First-principles data

BSbO4 (P3121) by PBEsol+D3 -> energy of formation -1.6 eV per atom
tetragonal AgNd2LiP4 (P-4m2) by GGA-PBE (remark: doubtful) -> density of states within about 0.2 eV of the Fermi level 0.637 states/eV per atom, spin polarisation near the Fermi level 67.52 %
rhombohedral NaHP2O6 (R32) by GGA-PBEsol -> volume 7 Å³ per atom
Hf3Zr3CN5 (Cm), +3% uniaxial strain along [100] by GGA-PBE -> density of states within about 0.4 eV of the Fermi level 0.272 states/eV per atom, energy relative to the unstrained cell 11.69 meV/atom, uniaxial stress, positive in tension 10.04 GPa
cubic perovskite SnCaO3 (Pm-3m) by rigid-ion Morse (force field) -> volume 13 Å³ per atom [experimental value: volume = 12.28 Å³/atom (diffraction)]
rhombohedral PbLi2TeO6 (R3) by GGA-PBE -> mean electron mass 0.48 electron masses
CdMgZn2Se4 (P-42m), +2.4% biaxial strain in the (110) plane by PET-OMat-S (machine-learned potential) -> volume 27 Å³ per atom
wurtzite CdSe by PBE0@PBE -> calculated band gap 2.2 eV [experimental value: band gap = 1.74 eV (300 K)]
rhombohedral InB4As5 (R3m) by rev-vdW-DF2 -> lattice constant a 3.348 Å, lattice constant c 50.98 Å, density 5.362 g/cm³, mean distance to the nearest neighbour 2.144 Å
hexagonal ZnCr4SiC2 (P-6m2), -0.8% biaxial strain in the (0001) plane by r²SCAN -> calculated band gap 0.0 eV
tetragonal ZnNaSb (P4/nmm) by PBE+SOC -> density of states within about 0.2 eV of the Fermi level 0.070 states/eV per atom
rhombohedral ScFeO3 (R32) by MACE-MPA-0 (machine-learned potential) -> bulk modulus 173 GPa